GGA-PBEsol predicts that LiMg2Pt2Ge2 (P-4m2) (wavelength: 633, thickness: 10) has a least plasma energy over polarisations of 6.12 eV, a width of the clear window above the lowest plasmon of 0.00 eV, a reflectance at 633 nm of 74 %, a plasmonic quality −ε1/ε2 at 633 nm of 1.95, a lightness L* of 72 and a redness a* of 32.
r²SCAN predicts that La$_3$PdIn$_5$ (P$\bar{6}$2m) has a net magnetic moment of 0.00 μB/atom.
r2SCAN+rVV10 gives Ba(BH$_4$)Br (R3m) a density of 3.57 g/cm³, an energy above competing phases of 3 meV/atom and a cohesive energy of 3.68 eV/atom.
r²SCAN gives Fe2P-type Pt2Ge (P-62m) a volume of 15.5 Å³/atom.
r2SCAN+rVV10 gives PtPb$_4$ (P4/mcc) a density of 12.31 g/cm³, a cohesive energy of 3.83 eV/atom and a states at Fermi level of 0.451 per eV per atom.
r2SCAN+rVV10 gives LuTe (P-6m2) a density of 9.23 g/cm³, a cohesive energy of 4.87 eV/atom and a states at Fermi level of 0.38 per eV per atom.
r²SCAN predicts that ScSiS (P4/nmm) has a volume of 17.3 Å³/atom.
r²SCAN gives Li2PoO3 (P-1) (no spin) a volume of 12.5 Å³/atom.
r²SCAN predicts that ThBe$_2$Ge$_2$ (I4/mmm) has a net magnetic moment of 0.00 μB/atom.
GGA-PBEsol predicts that Be$_4$Al$_3$B$_4$ (I4/mmm) has a net magnetic moment of 0.00 μB/atom.
r²SCAN predicts that TiP (P6$_3$/mmc) has a volume of 15.5 Å³/atom.
r²SCAN gives Na$_3$H(OH)$_2$ (C2) a formation energy of -1.14 eV/atom.
r2SCAN+rVV10, from the Fermi surface predicts that LaNiC$_2$ (Amm2) has a mean plasma frequency of 3.16 eV.
r2SCAN+rVV10 predicts that WO$_3$ (P2$_1$/c) has a volume of 12.7 Å³/atom. Experiment gives WO3 (P4/nmm) a volume of 13.83 Å³/atom (diffraction).
r²SCAN gives Ag$_3$PS$_4$ (Cm) a formation energy of -0.26 eV/atom.
r2SCAN+rVV10 predicts that ordered In$_{0.5}$Al$_{0.5}$SiTe$_3$ (R3) has a net magnetic moment of 0.00 μB/atom.
HSE predicts that Li$_3$GeSb$_3$Te$_7$ (R3) has a theoretical band gap of 0.94 eV.
r²SCAN gives SrGaAl (P6$_3$/mmc) a density of 3.82 g/cm³, an energy above competing phases of -6 meV/atom, a cohesive energy of 3.20 eV/atom and a states at Fermi level of 0.43 per eV per atom.
r²SCAN gives ordered MnGa$_{0.5}$Al$_{0.5}$ (I4/mmm) a density of 6.13 g/cm³, an energy above competing phases of -1 meV/atom, a cohesive energy of 3.50 eV/atom and a states at Fermi level of 0.34 per eV per atom.
r²SCAN gives Nd$_2$V$_2$O$_4$(SeO$_3$)$_4$·H$_2$O (C2/c) a formation energy of -1.90 eV/atom.
an optimally tuned hybrid (PBE-based) predicts that CsHgCl$_3$ (P4/mbm) has a tuned share of exact exchange at short range of 42.0 % and a spread of the Wannier function that it's tuned on of 1.33 Å².
r2SCAN with independent particles and HSE06's gap predicts that BaAg2S2 (P-3m1) (gap: HSE06, wavelength: 589, thickness: 500) has a spread of the onset of absorption between polarisations of 0.14 eV, an absorption coefficient at 589 nm of 1.87 per μm, a limiting solar efficiency of a film 500 nm thick of 21.6 % and an electronic permittivity by independent particles of 6.10.
r2SCAN+rVV10 predicts that Tl$_4$SrV$_2$O$_8$ (I4$_1$/a) has a net magnetic moment of 0.00 μB/atom.
vdW-DF-cx gives KBi (P4/mmm) a density of 6.24 g/cm³, an energy above competing phases of 21 meV/atom and a states at Fermi level of 0.34 per eV per atom.